First-principles data

With r²SCAN+rVV10, we obtain for Zn3AlSb3 [C2] (no spin) an energy of formation of -0.07 eV/atom.

With r2SCAN meta-GGA, we obtain for Mn6GaSiC2 [Fm-3m, #225] an energy of formation of -0.12 eV/atom.

Calculations on Cu3Zn2O5 [C2, #5] with r2SCAN meta-GGA yield an energy of formation of -1.08 eV/atom.

Calculations on Ba2RuO3N [Immm, #71] with r2SCAN meta-GGA yield an energy of formation of -1.84 eV/atom.

Calculations on La2YS5 [P2_1/m, #11] (no spin) with r²SCAN+rVV10 yield an energy of formation of -2.32 eV/atom.

With r²SCAN+rVV10, we obtain for Au3SbSe4 [P2/c, #13] an energy of formation of 0.02 eV/atom.

With r²SCAN+rVV10, we obtain for Mn2Zn3Sb4 [P3m1, #156] an energy of formation of -0.04 eV/atom.

Calculations on Ti2CoNi [Pm-3m, #221] with r2SCAN meta-GGA yield an energy of formation of -0.36 eV/atom.

Calculations on HfFe7Co8 [Pm-3m, #221] with r2SCAN meta-GGA yield an energy of formation of -0.20 eV/atom.

Calculations on Ti6IrCu [C2/m, #12] with r2SCAN meta-GGA yield an energy of formation of -0.31 eV/atom.

With r²SCAN+rVV10, we obtain for AlSi2Bi [Pmm2] an energy of formation of 0.07 eV/atom.

Calculations on HfFeCu2 [R3m] with r2SCAN meta-GGA yield an energy of formation of -0.11 eV/atom.

Calculations on Li3Te2 [P4/nmm] with r2SCAN meta-GGA yield an energy of formation of -0.96 eV/atom.

With r²SCAN+rVV10, we obtain for SnN2O6 [P2_1, #4] an energy of formation of -0.74 eV/atom.

With r²SCAN+rVV10, we obtain for BaTa2Se2S2 [Pmm2, #25] an energy of formation of -1.48 eV/atom.

With r²SCAN+rVV10, we obtain for YZrAsS5 [P2_1, #4] an energy of formation of -1.41 eV/atom.

With r²SCAN+rVV10, we obtain for CuSeS3 [P3m1, #156] an energy of formation of 0.00 eV/atom.

Calculations on Au7Mo2Te4 [P-3, #147] (no spin) with r²SCAN+rVV10 yield an energy of formation of -0.05 eV/atom.

Calculations on SrMnO2(SO4) [P-1, #2] with r²SCAN+U yield an energy of formation of -2.23 eV/atom.

With r²SCAN+U, we obtain for BeNiAlO4 [Pnma, #62] an energy of formation of -2.41 eV/atom.

With r²SCAN+U+rVV10, we obtain for MnSnVO6 [P2_1/c, #14] an energy of formation of -2.08 eV/atom.

Calculations on SrYO2 [C2/m, #12] with r2SCAN meta-GGA yield an energy of formation of -3.10 eV/atom.

Calculations on NiSn2O5 [Pm, #6] with r²SCAN+U+rVV10 yield an energy of formation of -1.77 eV/atom.

Calculations on YBiHfO5 [Pbca, #61] with r²SCAN+rVV10 yield an energy of formation of -3.10 eV/atom.

With DFT (PBEsol), we obtain for SmPd3Al9 [R32, #155] an energy of formation of -0.64 eV/atom.

With r2SCAN meta-GGA, we obtain for Gd3In5O12 [Ia-3d, #230] an energy of formation of -2.47 eV/atom.

With HSE06 hybrid DFT, we obtain for Na2S5 [Pccn, #56] (no spin) an energy of formation of -0.52 eV/atom. Experiment gives Na2S5 (Pnma) a formation enthalpy of -410 kJ/mol (298.15 K).

Calculations on ZrMnP2S [I4/mmm, #139] with r²SCAN+rVV10 yield an energy of formation of -0.99 eV/atom.

With r²SCAN+U+rVV10, we obtain for Pb2TiO3 [P2_1/m, #11] an energy of formation of -2.09 eV/atom.

Calculations on ScTi3Co3Pd9 [P-3m1, #164] with r2SCAN meta-GGA yield an energy of formation of -0.55 eV/atom.

Calculations on BaSrYTaO6 [P4_2/n, #86] with r2SCAN meta-GGA yield an energy of formation of -3.46 eV/atom.

Calculations on GeS2 [I4_1, #80] with HSE06 hybrid DFT yield an energy of formation of -0.36 eV/atom. As measured, GeS2 (P21/c) has a formation enthalpy of -125 kJ/mol, or -0.431 eV per atom (at 298 K, by fluorine bomb calorimetry).